## Mg$_{3}$Sc$_{4}$Ru in P4/mmm
SevenNet-l3i5 (machine-learned potential) results
remark: without LO-TO splitting
highest Γ-point phonon frequency: 273 cm⁻¹

## K2LiIrH6 in P-3m1
r2SCAN meta-GGA results
remark: without LO-TO splitting
highest Γ-point phonon frequency: 2004 cm⁻¹

## BSeF in Amm2
rVV10 results
remark: without LO-TO splitting
highest Γ-point phonon frequency: 1267 cm⁻¹

## HfSeTe in P3m1, +2% biaxial strain in the (0001) plane
r²SCAN+D3(BJ) results
remark: without LO-TO splitting
highest Γ-point phonon frequency: 196 cm⁻¹

## Cd5S3Se2 in I-4m2, +2% uniaxial strain along [001], other dimensions held
HSE06 hybrid DFT results
remark: without LO-TO splitting
highest Γ-point phonon frequency: 279 cm⁻¹

## Ag$_{6}$TeS$_{6}$ in R$\bar{3}$m
SevenNet-0 (machine-learned potential) results
remark: without LO-TO splitting
highest Γ-point phonon frequency: 297 cm⁻¹

## NiPt$_{2}$Au$_{9}$ in C2/m, -1.5% biaxial strain in the (001) plane
r2SCAN meta-GGA results
remark: without LO-TO splitting
highest Γ-point phonon frequency: 169 cm⁻¹

## Cd$_{3}$ZnSeTe$_{3}$ in R3m
PET-OMAD-S (machine-learned potential) results
remark: without LO-TO splitting
highest Γ-point phonon frequency: 213 cm⁻¹

## CuSnBi in F-43m, at 3 GPa
CHGNet 0.3.0 (machine-learned potential) results
remark: without LO-TO splitting
highest Γ-point phonon frequency: 112 cm⁻¹

## AgCuSn$_{2}$ in P4/mmm
WC results
remark: without LO-TO splitting
highest Γ-point phonon frequency: 135 cm⁻¹

## Ni$_{5}$GeSn in P4/mmm
HSE06 hybrid DFT results
remark: without LO-TO splitting
highest Γ-point phonon frequency: 288 cm⁻¹

## Ta$_{3}$AlC$_{2}$ in P6$_{3}$/mmc, at 4 GPa
DFT (PBEsol) results
remark: without LO-TO splitting
highest Γ-point phonon frequency: 722 cm⁻¹

## Ba$_{2}$TaSnO$_{6}$ in P4/mmm, +0.75% uniaxial strain along [110]
DFT (PBEsol) results
remark: without LO-TO splitting
highest Γ-point phonon frequency: 658 cm⁻¹

## NiAs-type AlAs, +1.2% biaxial strain in the (0001) plane
HSE06 hybrid DFT results
remark: without LO-TO splitting
highest Γ-point phonon frequency: 417 cm⁻¹
observed: unstrained AlAs (zinc blende, F-43m): highest zone-centre phonon 363 cm⁻¹ (Raman)

## Cd$_{4}$Zn$_{3}$S$_{5}$Te$_{2}$ in R3m, -0.5% biaxial strain in the (0001) plane
PET-OMat-S+D3(BJ) (machine-learned potential) results
remark: without LO-TO splitting
highest Γ-point phonon frequency: 321 cm⁻¹

## half-Heusler MnCoTe, +3% uniaxial strain along [111]
DFT (PBEsol) results
remark: without LO-TO splitting
highest Γ-point phonon frequency: 253 cm⁻¹